compound  symmetry  case  functional  remark  result  experiment
PdPtFe$_3$  P4mm  -  MACE-MPA-0 (machine-learned potential)  -  V/N 13.6 Å3/atom  -
ordered In$_{0.5}$Al$_{0.125}$Ga$_{0.375}$P$_{0.75}$As$_{0.25}$  Pm  biaxially strained by -1.6% in the (001) plane  DFT-PBE  -  longest Ga–X distance (X = first-shell neighbor) 2.443 Å; lattice strain Δd/d$_0$ of the (001) planes 0.804 %  -
ordered PbS$_{0.5}$Se$_{0.5}$  R$\bar{3}$m  -  DFT (LDA)  -  V/N 25.7 Å3/atom  -
ordered Mg$_{0.25}$Zn$_{0.75}$O  R3m  ε_[1$\bar{1}$00] = +2%, uniaxial  DFT-PBEsol  -  calculated band gap E$_g$ 0.95 eV  Mg0.25Zn0.75O (alloy, P63mc): band gap 3.83 eV (film, optical absorption)
hexagonal sodium antimonide  -  (0001) plane strained biaxially by +1.5%, remaining dimensions unchanged  DFT-PBEsol  without LO-TO splitting  highest optical phonon frequency at Γ 202 cm^-1  -
Nb2Ti3N5  I4/mmm  +3% uniaxial strain along [100], other dimensions held  DFT-r2SCAN  -  calculated band gap E$_g$ 0.00 eV  -
ordered Sr$_{0.5}$Ca$_{0.5}$RuO$_3$  I$\bar{4}$2m  at p = 4 GPa  DFT-PBEsol  -  calculated band gap E$_g$ 0.00 eV  -
hexagonal Ni2In  P63/mmc  -  DFT-r2SCAN  -  ρ 9.412 g/cm³; mean nearest-neighbor separation 2.508 Å; length of lattice vector a 4.269 Å; lattice constant c 5.191 Å; first-shell ⟨d⟩ at the Ni site 2.717 Å  a = 4.19, c = 5.15 Å (β, B8)
TbIn2Ga  No. 225  with the lattice vectors of TbAg2Ga  DFT-PBE  -  calculated band gap E$_g$ 0.00 eV  -
Ga$_4$Ni$_3$Pt  R3  (0001) plane strained biaxially by +1.5%, remaining dimensions unchanged  DFT-PBE  -  D(E) averaged from about 0.2 eV below to about 0.2 eV above E$_F$ 0.340 states/eV per atom; strain-induced change in total energy 5.107 meV atom⁻¹; direction-averaged in-plane stress σ$_{ip}$ (positive for tension) 4.386 GPa  -
Pt3PdZn4  Pmm2  -  SevenNet-l3i5 (machine-learned potential)  -  V/N 14.9 Å3/atom  -
NiCo$_8$Mo  P3m1  -  PET-OMat-S (machine-learned potential)  -  elastic stiffness constant C$_{44}$ 80.45 GPa  -